DFT results

Compound; Symmetry; Case; measured; Functional; Remark; Result
Co3SnSi2; P1; -; -; DFT-r2SCAN; -; "maximum local magnetic moment 0.55 Bohr magnetons; magnetization 0.02 T; absolute spin polarisation at the Fermi level 10 %"
Dy13Tl2; C2/m; -; -; DFT-r2SCAN; "4f moments left out; the magnetic order is undecided"; magnetic moment per atom 0.01 Bohr magnetons per atom
β-TaON; P21/c; gap: G0W0, wavelength: 589, thickness: 500; -; r2SCAN with independent particles and G0W0's gap, where absorption reaches 1 per μm; by direct transitions alone, 0.30 eV above the indirect gap; photon energy at which the absorption coefficient reaches 1 μm⁻¹ 3.34 eV
Nb5Si3; I4/mcm; -; formation enthalpy = -116 kcal/mol (298 K); r2SCAN+rVV10; -; formation energy -0.75 eV atom⁻¹
Ag8Zn4In; P-43m; -; -; DFT-r2SCAN; -; theoretical band gap 0.00 eV
orthorhombic BaSi2O5; -; -; -; DFT-r2SCAN; -; magnetic moment per atom 0.00 Bohr magnetons per atom
Ho5Tl3; I4/mcm; -; -; DFT-r2SCAN; -; "D_calc 10.58 g/cm^3; energy relative to competing phases 29 meV atom⁻¹; density of states at the Fermi level 0.48 per eV per atom"
VS3; P21/m; scheme: MBD-FI, parts: layers; -; HSE06+TS (on r2SCAN+rVV10's structures); -; exfoliation energy per unit area (HSE06+TS-vdW) 27.74 meV/Å^2
NaCl-type ScSb; -; -; formation enthalpy = -224 kJ/mol (298 K, direct synthesis calorimetry); DFT-PBEsol; -; formation energy -0.99 eV atom⁻¹
tungstenite (WS2); P6_3/mmc; H_{S}; -; the study of a defect (r2SCAN+rVV10, against HSE06's band edges); -; E_form (mid-gap Fermi level, growth conditions favoring the defect) 2.38 eV
ScNi3Si2; C2/m; -; -; DFT-r2SCAN; -; cell volume per atom 13.0 Å3/atom
o-CsCu5S3; -; -; band gap = 1.41 eV (UV-vis diffuse reflectance); DFT-HSE06; -; "theoretical direct gap Eg^dir 1.24 eV; theoretical band-gap energy (incl. SOC) 1.18 eV"
Zn2Ti3O8; P4332; interstitial C; -; the study of a defect in HSE06 (with r2SCAN's lattice and size correction); -; "depth of the defect donor level from the conduction band edge (HSE06 hybrid functional) 0.90 eV; HSE06 defect acceptor level above the VBM 3.59 eV; min(ET − EV, EC − ET) for the deepest defect level in HSE06 1.04 eV"
(10-11)-oriented Ta2CuGa3 surface; P6_3/mmc; -; -; DFT-r2SCAN; -; specific surface energy 1.93 J m-2
(100)-oriented Ti3Zn3O surface; Fd-3m; -; -; DFT-PBEsol; -; specific surface energy 2.07 J m-2
Bi3InO6; Cmc2_1; -; -; DFT-HSE06; -; theoretical band gap 3.14 eV
(110)-oriented Li3DyPd8Sn4 surface; Pm-3m; -; -; DFT-r2SCAN; -; specific surface energy 0.90 J m-2
VIr3; Pm-3m; (211) surface; -; DFT-PBEsol; -; work function φ 4.95 eV
BaCa2Br6; P-31m; -; -; DFT-HSE06; -; theoretical direct gap Eg^dir 5.96 eV
(010)-oriented Y3Cu2Ga surface; Cmcm; -; -; the study of adsorption in HSE06 (starting from r2SCAN+rVV10's structures); -; HSE06 ΔE_ads(H) -0.822 eV
Ti3Te2; I4/mmm; -; -; r2SCAN+rVV10; -; "D_calc 6.01 g/cm^3; E_coh per atom 4.59 eV atom⁻¹; density of states at the Fermi level 0.682 per eV per atom"
Hf2TiO6; C2/m; -; -; r2SCAN+U; -; B0 234 GPa
Cs2TaNiTe4; C2/c; -; -; r2SCAN+rVV10; the magnetic order is undecided; magnetic moment per atom 0.12 Bohr magnetons per atom
Tb2MgPd2; P4/mbm; H_{i}; -; DFT-r2SCAN; 4f moments left out; "binding energy Eb of one inserted H atom 0.56 eV; relaxation volume of one H interstitial -2.0 Å^3; change in total magnetization of the cell upon insertion of one H atom 0.00 Bohr magnetons"
ZnGa2S4; P-42m; -; -; DFT-r2SCAN; -; magnetic moment per atom 0.00 Bohr magnetons per atom
Ba2Sr(AsO4)2; R-3m; -; -; DFT-r2SCAN; -; "modulus of rigidity (G) 37 GPa; Young's modulus E 97 GPa"
Ti3Cd3O; Fd-3m; -; -; DFT-r2SCAN; -; "modulus of rigidity (G) 47 GPa; Young's modulus E 124 GPa"
ordered CdTe0.5Se0.5; I-42d; -; -; DFT-HSE06; -; "theoretical direct gap Eg^dir 1.46 eV; theoretical band-gap energy (incl. SOC) 1.25 eV"
(0001)-oriented skutterudite Sn3Ir2Se3 surface; -; -; -; r2SCAN+rVV10; -; specific surface energy 1.19 J m-2
Sc8Te; I4/mmm; -; -; r2SCAN+rVV10; -; "maximum local magnetic moment 0.30 Bohr magnetons; magnetization 0.01 T; absolute spin polarisation at the Fermi level 13 %"
(11-20)-oriented Co4GaGe3 surface; R3; -; -; DFT-r2SCAN; -; energy of fluorine adsorption with the regularized-restored SCAN (r²SCAN) functional -0.513 eV
LaPrAl; P6_3/mmc; -; -; DFT-r2SCAN; -; formation energy -0.26 eV atom⁻¹